Computed values

[PET-OMAD-S (machine-learned potential)] ordered Ge0.2Si0.8C [P3m1], keeping the SnSi4C5 lattice: softest optical mode frequency at q = 0 (negative if unstable) = 127.5 cm⁻¹
[PET-OMAD-S (machine-learned potential)] YNbO4 [P21/c], under biaxial strain of -1% in the (100) plane: volume = 12.8 Å3/atom; vs lab value: unstrained YNbO4 (C2/c): volume 12.22 Å³/atom (diffraction)